Computed values

r²SCAN+rVV10 run on titanium chromium nitride (Ti4CrN4) (space group I4/m) finished: atomic volume = 10.2 Å^3/atom
optPBE-vdW run on scandium manganese germanide (ScMnGe) (space group P4/nmm) finished: atomic volume = 16.8 Å^3/atom
r2SCAN run on Y-Ag-Cu-Pb compound YAgCuPb (space group F-43m) finished: atomic volume = 20.7 Å^3/atom
HSE06 run on magnesium iron hydride (Mg2FeH6) (space group Fm-3m) finished: atomic volume = 7.1 Å^3/atom; vs measured: volume 7.38 Å³/atom (diffraction)
PET-OMat-S (machine-learned potential) run on Mg-Al compound MgAl (space group C2/m) finished: atomic volume = 19.4 Å^3/atom
MACE-MPA-0 (machine-learned potential) run on calcium oxide (CaO2) (space group I41/amd) finished: atomic volume = 16.6 Å^3/atom
r2SCAN run on calcite-type MnCO3 finished: atomic volume = 10.2 Å^3/atom; vs measured: volume 10.29 Å³/atom (295 K, diffraction)
rVV10 run on GaAl3S4F4 (space group P3m1) finished: atomic volume = 19.3 Å^3/atom
HSE06 run on BiO2 (space group C2/c) finished: atomic volume = 14.4 Å^3/atom; vs measured: volume 13.98 Å³/atom (diffraction)
MACE-MPA-0 (machine-learned potential) run on Mo-Mn-Ni compound MoMnNi6 (space group P-6m2) finished: atomic volume = 11.7 Å^3/atom
r2SCAN run on strontium calcium zinc chloride (SrCaZn2Cl8) (space group I-4) finished: atomic volume = 24.4 Å^3/atom
PBEsol run on CoCuSn3 (space group P63mc) finished: atomic volume = 19.0 Å^3/atom
r2SCAN run on Sr-Ca-Pt compound Sr2Ca3Pt2 (space group C2/m) finished: atomic volume = 31.4 Å^3/atom
PBEsol run on YbH4N2 (space group I41/amd) finished: atomic volume = 9.1 Å^3/atom; vs measured: volume 10.04 Å³/atom (293 K, diffraction)
PBEsol run on AuY4AsSe2 (space group P2/m), -0.8% uniaxial deformation along [010] finished: atomic volume = 23.7 Å^3/atom
CHGNet 0.3.0 (machine-learned potential) run on CuNiPdY3Si3 (space group P-6), biaxial ε_∥ = +1.2%, (0001) plane finished: atomic volume = 18.2 Å^3/atom
EAM (force field) run on WCo3 (space group R-3m) finished: atomic volume = 12.2 Å^3/atom; vs measured: WCo3 (P63/mmc): volume 11.69 Å³/atom (diffraction)
r2SCAN run on Al2Mg3SiO8 (space group Cm), biaxial ε_∥ = +1%, (010) plane finished: atomic volume = 10.0 Å^3/atom
r²SCAN-L run on Pt2Al3 (space group P63/mmc), at 9 GPa finished: atomic volume = 16.1 Å^3/atom
PBEsol run on zirconium cobalt nickel silicide (Zr4Co3NiSi4) (space group I-42m), biaxial ε_∥ = +1.5%, (001) plane finished: atomic volume = 16.2 Å^3/atom
optB88-vdW run on tungsten molybdenum nitride (W5MoN6) (space group P3m1), biaxial ε_∥ = +2%, (0001) plane finished: atomic volume = 12.2 Å^3/atom
Stillinger-Weber (force field) run on cadmium zinc telluride (Cd3ZnTe4) (space group P-43m) finished: atomic volume = 32.5 Å^3/atom
r2SCAN run on hafnium niobium cobalt silicide (HfNbCoSi2) (space group C2/m) finished: atomic volume = 14.7 Å^3/atom
r2SCAN run on molybdenum chromium aluminum carbide (Mo3CrAl2C2) (space group P3m1) finished: atomic volume = 12.7 Å^3/atom
HSE06 run on potassium gold arsenide (K5AuAs2) (space group R-3m) finished: atomic volume = 32.3 Å^3/atom; vs measured: K5AuAs2 (P63/mmc): volume 34.15 Å³/atom (diffraction)
rev-vdW-DF2 run on B3N2P (space group Fmm2), 1 GPa finished: atomic volume = 11.1 Å^3/atom
r²SCAN+D4 run on C10H8N2S2 (space group P21/c) finished: atomic volume = 10.6 Å^3/atom; vs measured: volume 10.94 Å³/atom (153 K, diffraction)
revTPSS run on tetragonal AuCsBr3 perovskite, biaxial ε_∥ = -1.6%, (001) plane finished: atomic volume = 34.1 Å^3/atom
r²SCAN+rVV10 run on C4H12Cl2CoN20 (space group P4nc) finished: atomic volume = 9.6 Å^3/atom; vs measured: volume 10.23 Å³/atom (153 K, diffraction)
PBEsol run on lutetium titanium tantalum oxide (LuTiTaO6) (space group P-31c) finished: atomic volume = 12.0 Å^3/atom
HSE06 run on USb (space group P63/mmc), started as wurtzite finished: atomic volume = 40.1 Å^3/atom; vs measured: USb (Fm-3m): volume 29.66 Å³/atom (diffraction)
PBEsol run on PbGe7SeTe7 (space group Cm) finished: atomic volume = 26.6 Å^3/atom